Simulation summary

Crystal; Symmetry; Case; Method; Calculated smallest direct gap [eV]; measured
demicheleite-(Br) (bismuth thiobromide); -; -; PBE0@PBE; 3.498; BiSBr (Pnma): smallest direct gap = 2.03 eV (film, photothermal deflection spectroscopy)
InGaAl₈As₄Sb₆; Pm, no. 6; -; TPSS; 0.163; -
W₂S₂SeTe; P3m1, no. 156; ε_biax = -3% in the (0001) plane; GW (G0W0@LDA); 1.741; -
InAl₅B₂N₈; P3m1, no. 156; -; rSCAN; 1.409; -
C10H12N2; P21/c; at 0.5 GPa; evGW@r2SCAN; 6.928; -
B20 ruthenium monosilicide; -; ε_biax = +1.5% in the (111) plane; HISS; 1.085; unstrained RuSi (P213): band gap = 0.26 eV (electrical transport)
C₁₀H₁₆N₂S₂; P-1, no. 2; P = 1 GPa; vdW-DF2; 2.450; -
La₄Ti₃O₁₂; R-3, no. 148; P = 6 GPa; GGA-PBEsol; 2.975; La4Ti3O12 (R-3): optical gap = 3.9 eV (at an unstated temperature, from a diffuse-reflectance Tauc plot, on a powder)